- HfNbO4 [P-4m2]: GGA-PBEsol a-axis length 3.541 angstrom, c-axis length 5.044 angstrom, crystal density 8.805 g/cm³, mean nearest-neighbour (NN) spacing 2.044 angstrom, minimum distance from Hf to its nearest neighbors 2.054 angstrom, first-shell Hf bond distance (max.) 2.334 angstrom
- Pb3La3TlGa2 [P3]: PET-OMAD-S (machine-learned potential) enthalpy of formation -0.49 eV/atom
- Pb2SSe [R-3m]: GGA-PBEsol Hill-averaged shear modulus G_H 31.78 GPa, E_VRH 80.34 GPa, c11 97.11 GPa, c12 28.52 GPa, c13 44.42 GPa, c33 81.63 GPa
- Ge4SSe3 [Pmc21], -3% axial strain in the [100] direction: rev-vdW-DF2 volume 22.8 Å3/atom
- Ge-I: LDA volume 22.3 Å3/atom; vs lab value: volume 22.64 Å³/atom (298 K, diffraction)
- BaFeO3 [Pm-3m], spins alternating (110) planes: GGA-PBEsol crystal density 6.770 g/cm³, mean nearest-neighbour (NN) spacing 2.109 angstrom; vs lab value: BaFeO3 (perovskite type): density 6.303 g/cm³ (X-ray cell volume)
- BiSbSe3, nanosheet, in-plane strain: +2.4%, biaxial: HSE06 calculated minimum direct band gap 1.434 eV
- t-HfO2, (001) in-plane biaxial strain of +1.5%: rVV10 volume 11.7 Å3/atom; vs lab value: unstrained HfO2 (P21/c): volume 11.53 Å³/atom (diffraction)
- Ti2IrPtSi4 [Pm]: GGA-PBEsol volume 14.2 Å3/atom
- Na5NiSO2 [P4/mmm]: GGA-PBEsol volume 18.4 Å3/atom; vs lab value: volume 18.99 Å³/atom (diffraction)
- NaLiNb2O6 [R3]: GGA-PBEsol calculated band gap 2.99 eV
- CuScNF [P3m1]: BLYP conduction-band effective mass 0.63 m_0